First-principles data

## MnVO4 (Cmcm)
BLYP results
electronic DOS in a window of about ±0.4 eV centered on the Fermi energy: 0.422 states/eV per atom
spin polarisation near the Fermi level: -68.40 %
largest atomic spin magnetic moment: 1.992 Bohr magnetons

## B6N5P (P-62m)
GFN1-xTB (tight binding) results
atomic volume: 9.9 A^3/atom

## Ni3CuIn2 (P-6m2)
DFT (PBEsol) results
electronic DOS in a window of about ±0.2 eV centered on the Fermi energy: 0.523 states/eV per atom

## Pd6Ge2Si (P-6), -2.4% biaxial strain in the (0001) plane
r2SCAN meta-GGA results
strain component in the direction normal to (0001): 3.870 %

## wurtzite aluminium arsenide (P63mc), on the lattice of GaAs
HSE06 hybrid DFT results
calculated bandgap: 2.44 eV
experimental value: unstrained AlAs (F-43m): band gap 2.16 eV (298 K)

## Cd4HgTe5 (Imm2)
DFT-LDA results
harmonic mean of the directional hole effective masses: 0.095 m_e

## Ca2CdZnO4 (Cm)
MACE-MPA-0 (machine-learned potential) results
remark: without LO-TO splitting
maximum zone-center phonon frequency (no LO-TO splitting): 495 cm^-1

## Ge2BiSbTe5 (P1), P1 order with 56% unlike pairs
r2SCAN meta-GGA results
E_f: -0.08 eV/atom

## Pb2NbZrO6 (P4/mmm)
DFT (PBEsol) results
remark: without LO-TO splitting
maximum zone-center phonon frequency (no LO-TO splitting): 676 cm^-1

## Pd3IrPt2Ge3 (Pm), +1.5% biaxial strain in the (010) plane
DFT (PBEsol) results
atomic volume: 15.1 A^3/atom

## Al3PAs2 (Imm2)
LAK results
remark: doubtful: it includes the strain energy of another functional's geometry
E_f: -0.64 eV/atom

## MoTiTe4 (P4/mmm), -1.5% biaxial strain in the (001) plane
DFT (PBEsol) results
a-axis length: 4.667 angstrom
c-axis length: 6.774 angstrom
volumetric mass density: 7.362 g/cm3
nearest-neighbor distance averaged over all atoms: 2.868 angstrom
distance from titanium to the closest atom in its first coordination shell: 2.906 angstrom
d_max from Ti to its first coordination shell: 2.906 angstrom

## ordered Sn0.125Si0.375Ge0.5 (Cc)
HSE06 hybrid DFT results
remark: doubtful: it includes the strain energy of another functional's geometry
E − E(Cm order, 42% unlike pairs): -5.326 meV atom⁻¹

## SnWO5 (Pmn21), at 6 GPa
r2SCAN meta-GGA results
a-axis length: 3.771 angstrom
b lattice parameter: 3.836 angstrom
c-axis length: 13.18 angstrom
volumetric mass density: 6.660 g/cm3
nearest-neighbor distance averaged over all atoms: 1.871 angstrom
distance from tin to the closest atom in its first coordination shell: 1.916 angstrom

## ZrPtS4 (P2/m), +2% uniaxial strain along [010]
PBE+D3(BJ) results
harmonic mean of the directional hole effective masses: 0.503 m_e
total energy per atom referenced to zero strain: 3.539 meV atom⁻¹
uniaxial stress σ (positive in tension): 2.913 GPa

## cubic sodium monosulfide
DFT (PBE) results
remark: doubtful: it includes the strain energy of another functional's geometry
E_f: -1.07 eV/atom
experimental value: formation enthalpy -364.8 kJ/mol, or -1.26 eV/atom (298 K)

## Ce3Tl (Pm-3m)
r2SCAN meta-GGA results
total magnetic moment per atom: 1.00 μ_B/atom

## Mo2SSeTe2 (P3m1), +1.5% biaxial strain in the (0001) plane
PBE+D3(BJ) results
atomic volume: 21.5 A^3/atom

## Si6GeC5 (P31m), -2% biaxial strain in the (0001) plane
PET-OMat-S (machine-learned potential) results
total energy per atom referenced to zero strain: 14.35 meV atom⁻¹
⟨σ_∥⟩ (tension positive): -10.08 GPa

## Sn3GeSi2N8 (Imm2)
DFT-LDA results
calculated smallest direct gap: 1.019 eV

## In3B3N5As (Cm)
DFT (PBEsol) results
atomic volume: 12.9 A^3/atom

## ordered Ge0.25Si0.75O2 (C2/m), +2.4% biaxial strain in the (001) plane
HSE06@PBE results
calculated smallest direct gap: 5.304 eV

## CdCl2-type nickelous chloride (R-3m)
r2SCAN+rVV10 results
Voigt–Reuss–Hill shear modulus: 18.19 GPa
E_VRH: 45.81 GPa
elastic tensor component C11: 107.5 GPa
elastic tensor component C12: 29.72 GPa
elastic tensor component C13: 9.88 GPa
elastic tensor component C33: 30.46 GPa

## D022 NbPd3, +1.2% biaxial strain in the (100) plane
DFT (PBE) results
atomic volume: 15.8 A^3/atom
experimental value: unstrained NbPd3 (I4/mmm): volume 15.01 Å³/atom (diffraction)

## NaScF4 (R-3m)
DFT-LDA results
calculated smallest direct gap: 6.430 eV

## CrMnO4 (Cmmm), -0.75% uniaxial strain along [100]
DFT (PBE) results
electronic DOS in a window of about ±0.2 eV centered on the Fermi energy: 0.293 states/eV per atom
spin polarisation near the Fermi level: -68.22 %
largest atomic spin magnetic moment: 2.391 Bohr magnetons

## AgLaNCl (R3m), +3% biaxial strain in the (0001) plane, other dimensions held
DFT-LDA results
total energy per atom referenced to zero strain: 20.19 meV atom⁻¹
⟨σ_∥⟩ (tension positive): 5.265 GPa

## Ga5BN4P2 (P3m1)
r2SCAN meta-GGA results
volumetric mass density: 5.144 g/cm3
nearest-neighbor distance averaged over all atoms: 1.927 angstrom
a-axis length: 3.284 angstrom
c-axis length: 16.50 angstrom
average distance from the P site to the atoms in its nearest-neighbour shell: 2.151 angstrom

## La3YN (Pm-3m)
DFT (PBE) results
electronic DOS in a window of about ±0.2 eV centered on the Fermi energy: 1.120 states/eV per atom

## D022-TiGa3 (I4/mmm)
PET-OMAD-S (machine-learned potential) results
remark: without LO-TO splitting
maximum zone-center phonon frequency (no LO-TO splitting): 266 cm^-1

## Ba2ZrSnO6 (P4/mmm)
r2SCAN meta-GGA results
remark: doubtful: it includes the strain energy of another functional's geometry
E_f: -3.11 eV/atom

## ScCu3In2O6 (C2/m), +0.8% biaxial strain in the (001) plane
DFT (PBEsol) results
average electron effective mass: 0.63 m_e